trigonal barium disilicide [P-3m1, No. 164], (10-10) in-plane biaxial strain of +1.5% | HSEsol | volume per atom: 25.3 Å³ per atom [experiment: unstrained BaSi2 (P-3m1): volume 25.20 Å³/atom (diffraction)]
As1 Br1 Sr2 [R-3m, No. 166], (0001) in-plane biaxial strain of +1.2% | TPSS | volume per atom: 34.2 Å³ per atom
S1 Se2 Te1 Zn4 [I-42m, No. 121], uniaxial strain ε = -2% along [001] | r2SCAN0+SOC | volume per atom: 23.1 Å³ per atom
Cu3Au-type Pd3Sn | optB88-vdW | volume per atom: 16.4 Å³ per atom [experiment: volume 15.61 Å³/atom (diffraction)]
Nb2Mo3 [R-3m] | r2SCAN+D3(BJ) | volume per atom: 16.3 Å³ per atom
Ge2 Pt2 Rh1 [P-3m1, No. 164] | AM05 | volume per atom: 16.2 Å³ per atom
Si4 Ti1 Zr5 [P4/m, No. 83] | HISS | volume per atom: 18.0 Å³ per atom
La1 Ni1 O4 [P-1, No. 2] | HSE06 | volume per atom: 12.9 Å³ per atom
LaScPt2Zn [I-4m2], -1.5% biaxial strain in the (001) plane | r2SCAN+SOC | volume per atom: 20.5 Å³ per atom
Ge1 K1 Sb1 [P3m1, No. 156] | MACE-MPA-0 (machine-learned potential) | volume per atom: 32.1 Å³ per atom
Ga1 In3 P1 Sb3 [Pm, No. 6] | PBEsol | volume per atom: 30.7 Å³ per atom
Hg1 Mg3 Se1 Te3 [P3m1, No. 156] | HSE06 | volume per atom: 32.2 Å³ per atom
Al2 P1 Sb1 [R3m, No. 160], at a pressure of 2 GPa | PBEsol | volume per atom: 24.0 Å³ per atom
zircon lutetium orthovanadate, uniaxial strain ε = -1% along [110] | PBEsol | volume per atom: 12.6 Å³ per atom [experiment: unstrained LuVO4 (I41/amd): volume 12.80 Å³/atom (298 K, diffraction)]
Ba1 Ge2 Mg4 Si1 [P4/mmm, No. 123] | PBEsol | volume per atom: 22.9 Å³ per atom
B3 Ca5 F1 O9 [Cm, No. 8], uniaxial strain ε = -1.5% along [010] | PBEsol | volume per atom: 12.3 Å³ per atom [experiment: unstrained B3 Ca5 F1 O9 (Cm): volume 12.59 Å³/atom (diffraction)]
Ga2AlSb3 [Cm] | LDA | volume per atom: 28.0 Å³ per atom
As3 B7 P2 Sb2 [R3m, No. 160] | PET-MAD-S 1.6 (machine-learned potential) | volume per atom: 14.3 Å³ per atom
Al1 As1 Se1 Zn1 [R3m, No. 160] | PBEsol+D3 | volume per atom: 22.1 Å³ per atom
Ag1 In2 [P4/mmm, No. 123] | LAK | volume per atom: 25.5 Å³ per atom [experiment: Ag1 In2 (I4/mcm): volume 22.17 Å³/atom (diffraction)]
rhombohedral bismuth ferrite, (0001) in-plane biaxial strain of -2% | HSE06 | volume per atom: 12.2 Å³ per atom [experiment: unstrained BiFeO3 (R3c): volume 12.36 Å³/atom (296 K, diffraction)]
Ge4 S5 Se3 [Pm, No. 6] | r2SCAN+D3(BJ)-ATM+SOC | volume per atom: 21.2 Å³ per atom
AlTaO4 (aluminum tantalate) [F-43m, No. 216] | HSE06 | volume per atom: 23.5 Å³ per atom [experiment: AlTaO4 (C2/m): volume 11.73 Å³/atom (diffraction)]
CuPt-ordered Ga2AsSb, (0001) in-plane biaxial strain of -1.5% | PET-MAD-S 1.6 (machine-learned potential) | volume per atom: 25.2 Å³ per atom